First-principles data

[DFT (PBEsol)] Ta4As3P (space group C2): density = 12.18 g/cm^3, mean nearest-neighbor separation = 2.560 Å, lattice parameter along the a axis = 4.817 Å, unit-cell edge length b = 11.51 Å, length of lattice vector c = 4.816 Å, conventional unit cell angle β = 90.27 degrees
[DFT-LDA] Ge2SSe (space group P21/m), sheet, 1 layer: IP = 4.89 eV; vs experiment: Ge2SSe (alloy, Pnma): ionisation energy = 5.6 eV (XPS)
[DFT-LDA] ordered Hf₀.₅Zr₀.₅O₂ (space group P4̄m2, #115), neutral Cu in an interstitial position (Cuᵢ), 24-atom cell, chemical potentials of the pure elements (remark: doubtful: it includes the strain energy of another functional's geometry): E_form = 5.42 eV
[DFT (PBE)] Si2CGe (space group P3m1), (11-20) surface, 3.5 Å film: specific surface energy = 0.31 J m⁻²
[PBE+D3(BJ)] Al₂PbGeI₂ (space group P3m1, #156), two-dimensional crystal, thickness 1 layer: energy of cleavage = 0.32 J m⁻²
[DFT (PBEsol)] NiCu₅ (space group Cmmm, #65): calculated bandgap = 0.00 eV
[DFT (PBEsol)] Ga₃AsBi₂ (space group Cm, #8), neutral Bi antisite on the Ga site (Bi_Ga) (next to 2 As and 2 Bi), 30-atom cell, chemical potentials of the pure elements: E_form = 1.04 eV
[optB88-vdW] Ga₂AlAs₃(010) slab (space group Imm2, #44), 12.2-Å-thick slab: calculated bandgap = 1.09 eV
[PET-MAD-S 1.6 (machine-learned potential)] antifluorite Li₂Se(111) slab, 13.7-Å-thick slab: specific surface energy = 0.35 J m⁻²
[DFT (PBE)] BiScInSbTe₆, two-dimensional crystal: heat of formation = -0.44 eV atom⁻¹
[PBE+D3(BJ)] ordered Al₀.₂₅Ga₀.₇₅P (space group P4̄3m, #215): heat of formation = -0.45 eV atom⁻¹
[MACE-MPA-0 (machine-learned potential)] Hf3SnGe2Si2O16 (space group P1): bulk modulus B = 14 GPa
[vdW-DF-cx] CoNiSi4 (space group R-3m), neutral Si vacancy (10-fold site), 24-atom cell: N(E) within ~0.4 eV of EF = 0.299 states/eV per atom
[DFT (PBEsol)] Zr₂Mo₃WN₆ (space group Cm, #8): heat of formation = -0.92 eV atom⁻¹
[DFT-LDA] Ni₂AuAlSb₂ (space group R3m, #160) (remark: doubtful: it includes the strain energy of another functional's geometry): heat of formation = -0.17 eV atom⁻¹
[PET-MAD-S 1.6 (machine-learned potential)] Ge7Sn (space group P3m1), neutral Ge vacancy (site 7 of 7), 32-atom cell, Ge-rich: E_form = 2.54 eV
[HSEsol] In₂PO₅ (space group P1̄, #2): calculated largest energy gap near the Fermi level = 2.944 eV, calculated E_gap (HOMO-LUMO) = 2.944 eV
[DFT (PBEsol)] PdNi3 (space group Pmmm): ν (Hill average) = 0.321, vL (polycrystal) = 5.724 km s⁻¹, transverse acoustic velocity vT in polycrystalline form = 2.937 km s⁻¹, Debye temperature from elastic constants = 433.5 K
[DFT (PBE)] MgAg₂(001) slab (space group Cmcm, #63), 4.8-Å-thick slab (remark: doubtful: the k-mesh, or the interpolation on it, may be too coarse): workfunction = 4.02 eV
[DFT (PBE)] Sr₂CoReO₆(100) slab (space group I4/m, #87), 5.6-Å-thick slab (remark: not the ground state): largest atomic spin magnetic moment = 1.975 μB
[DFT (PBE)] ZrTa₅C₆(100) slab (space group C2/m, #12), 9.6-Å-thick slab: mean nearest-neighbor separation = 2.182 Å, vertical distance between the film's topmost and bottommost nuclei = 8.042 Å, minimum distance between any two atoms = 2.111 Å
[DFT-LDA] Sc2AlGaO6 (space group R3): mixing energy relative to ScAlO₃ and ScGaO₃ in the R3c structure = 5.860 meV atom⁻¹
[DFT (PBEsol)] γ-TiCu (space group P4/nmm), (001) surface, 5.8 Å film: workfunction = 4.25 eV
[DFT (PBEsol)] Ga₃Al₃N₅P (space group P3m1, #156), Zn atom occupying an Al lattice site (Zn_Al) (site 2 of 3), 1 of 9 replaced: substitution energy = 2.12 eV